SrMg3SiN4 [I41/a], on the r2SCAN structure by HISS -> theoretical Eg 4.5 eV; vs measured: band gap = 3.9 eV
MgAl2O4 spinel [Fd-3m], on the r2SCAN structure by mBJ -> theoretical Eg 7.6 eV
zinc-blende CdTe [F4̄3m] by HSEsol -> theoretical Eg 1.5 eV; vs measured: band gap = 1.5 eV (bulk)
GdFeO₃ [Pnma] by hybrid DFT (HSE06) -> theoretical Eg 3.6 eV; vs measured: band gap = 2.18 eV (powder, UV-vis diffuse reflectance)
red bronze KMo₃O₉ [C2/m] by hybrid DFT (HSE06) -> theoretical Eg 1.1 eV
scheelite SrWO4 [I41/a] by DFT-PBEsol -> theoretical Eg 4.4 eV
Ta₂NiS₅ [Cmcm] by MS2 -> theoretical Eg 0.0 eV; vs measured: band gap = 0.3 eV (single crystal, 15 K, electronic Raman scattering)
Cu2ZnSnSe4 [I-42m] by r2SCAN+D4 -> theoretical Eg 0.0 eV; vs measured: Cu2ZnSnSe4 (kesterite, I-4): band gap = 1.05 eV (300 K, direct)
BiPS₄ [Ibca], on the r2SCAN+rVV10 structure by an optimally tuned hybrid with spin-orbit coupling -> theoretical Eg 2.1 eV
YAG (Y₃Al₅O₁₂) [Ia3̄d], on the r2SCAN structure by G0W0@r2SCAN -> theoretical Eg 7.4 eV; vs measured: optical gap = 6.9 eV (295 K, host exciton peak)
Cs₂Hg₆S₇ [P4₂nm], on the r2SCAN+rVV10 structure by DD-r2SCANH with spin-orbit coupling -> theoretical Eg 1.8 eV; vs measured: band gap = 1.61 eV
pyrite-type MnSe₂ by hybrid DFT (HSE06) -> theoretical Eg 1.7 eV
chalcopyrite AgGaSe₂, on the r2SCAN structure by DD-RSH-CAM with spin-orbit coupling -> theoretical Eg 1.8 eV; vs measured: band gap = 1.8 eV (chalcopyrite, 298 K)
Na2CdGe2S6 [Cc], on the r2SCAN structure by HSE06 with spin-orbit coupling -> theoretical Eg 3.4 eV
CaAlSiN3 [Cc] by r2SCAN+D3 -> theoretical Eg 3.8 eV; vs measured: CaAlSiN3 (Cmc21): optical gap = 5.3 eV (powder, absorption edge, approximate, diffuse reflection)
CsBi₄Te₆ [C2/m] by r2SCANh -> theoretical Eg 1.0 eV; vs measured: band gap = 0.1 eV (powder, 295 K, infrared diffuse reflectance)
cubic perovskite KNbO₃ by vdW-DF-cx -> theoretical Eg 1.5 eV
Na₃VB₆O₁₃ [P2₁2₁2₁], on the r2SCAN structure by DD-RSH-CAM -> theoretical Eg 8.1 eV
DyVO₄ [I4₁/amd] by r2SCAN0 (remark: 4f levels left out) -> theoretical Eg 5.7 eV; vs measured: band gap = 3.72 eV (powder, diffuse reflectance)
Na₂In₂GeSe₆ [Cc] by hybrid DFT (HSE06) -> theoretical Eg 2.5 eV; vs measured: band gap = 2.47 eV (powder, UV-vis-NIR diffuse reflectance)
In₄(P₂S₆)₃ [P2₁/c] by vdW-DF3-opt2 -> theoretical Eg 1.4 eV
Eu₃S₄ [I4̄3d] by PBE0 -> theoretical Eg 0.0 eV; vs measured: optical gap = 1.7 eV (Th3P4 type, optical absorption edge)
alpha-BeH₂ [Ibam] by DFT-PBE -> theoretical Eg 5.4 eV
carlinite (Tl₂S), on the r2SCAN+rVV10 structure by G0W0@r2SCAN -> theoretical Eg 1.6 eV; vs measured: band gap = 1.12 eV (anti-CdI2-type superstructure, optical absorption)
NaOsO₃ [Pnma] by vdW-DF3-opt2 -> theoretical Eg 0.0 eV; vs measured: band gap = 0.1 eV (extrapolated to 0 K, by optical conductivity)
spinel ZnCr₂Se₄ by RPBE -> theoretical Eg 0.3 eV; vs measured: band gap = 1.3 eV (295 K, optical)
Nd₄InSbS₉ [P4₃2₁2], on the r2SCAN structure by LC-ωPBE (remark: 4f levels left out) -> theoretical Eg 7.9 eV; vs measured: Nd4InSbS9 (tetragonal): band gap = 2.12 eV
chalcopyrite LiInTe₂ by DFT (LDA) -> theoretical Eg 1.5 eV; vs measured: band gap = 1.46 eV (chalcopyrite)
rock-salt EuTe by PBE0 -> theoretical Eg 2.2 eV; vs measured: optical gap = 2.0 eV (300 K, absorption edge, Eu 4f to 5d)
BaGa₄Se₇ [Pc], on the r2SCAN+rVV10 structure by r2SCANh -> theoretical Eg 2.7 eV; vs measured: band gap = 2.64 eV
alpha-CoI₂, on the r2SCAN+U+rVV10 structure by hybrid DFT (HSE06) -> theoretical Eg 2.7 eV
cubic Co₃O₄ by PBE+D3 (remark: D3 may have made this false) -> theoretical Eg 0.3 eV